Computed values

Q: What does r²SCAN+rVV10 give for monoclinic In3AsTeSe2 (Cm)?
A: The calculated band gap is 0.71 eV.

Q: What does r2SCAN give for Sc6MoO12 (R-3)?
A: The calculated band gap is 2.81 eV.

Q: What does r²SCAN+U give for kagome-staircase Ni3V2O8?
A: The calculated band gap is 2.83 eV.
In experiments on it, the band gap is 2.29 eV (Kagome staircase, single crystal, 300 K, optical absorption).

Task: estimate the r²SCAN+rVV10 result for monoclinic HgZn2Te3 (Cc).
Answer: calculated band gap 0.97 eV

Task: estimate the r2SCAN result for Mn3GaVSe8 (R3m).
Answer: calculated band gap 0.00 eV

Task: estimate the r²SCAN+rVV10 result for orthorhombic Hg3CdS4 (Pmn2_1).
Answer: calculated band gap 0.27 eV

Task: estimate the r²SCAN+U result for orthorhombic BaYCo4O7 (Cmc2_1).
Answer: calculated band gap 1.08 eV

Task: estimate the r2SCAN result for Ba3Ga2O6 (I4/mmm).
Answer: calculated band gap 1.38 eV

Task: estimate the r2SCAN result for KAl(BH4)4 (Fddd).
Answer: calculated band gap 7.10 eV

Task: estimate the r2SCAN result for cubic Ca6PdO8 (Fm-3m).
Answer: calculated band gap 1.90 eV

Q: What does r2SCAN give for PrScO3 (Pnma) (remark: 4f levels left out)?
A: The calculated band gap is 4.88 eV.
Experiment gives it a band gap of 4.74 eV.

Task: estimate the r²SCAN+rVV10 result for monoclinic NbVS5 (P2_1/m).
Answer: calculated band gap 0.00 eV

Q: What does r2SCAN give for monoclinic SrAlSiN3 (P2_1)?
A: The calculated band gap is 3.88 eV.

Q: What does r2SCAN give for tetragonal MgZn2WN4 (I-42m)?
A: The calculated band gap is 2.67 eV.

Task: estimate the r2SCAN result for monoclinic NaCa2IO6 (P2_1/c).
Answer: calculated band gap 3.71 eV

Q: What does r2SCAN give for cubic CuZnCr4S8 (F-43m)?
A: The calculated band gap is 0.00 eV.